Calculated properties

Within a Pourbaix diagram (r²SCAN, with tabulated energies of ions and oxides), HgMo3Se3 in P63/m is found to have a fraction of non-O, non-H atoms dissolved or released as gas at pH 0 and 0 V of 29 %, a volume of O-bearing solid corrosion products normalized to the volume of material consumed (pH 0, 0 V) of 0.0 and a Gibbs free energy relative to the stable Pourbaix phases at 0 V and pH 0 of 0.47 eV/atom.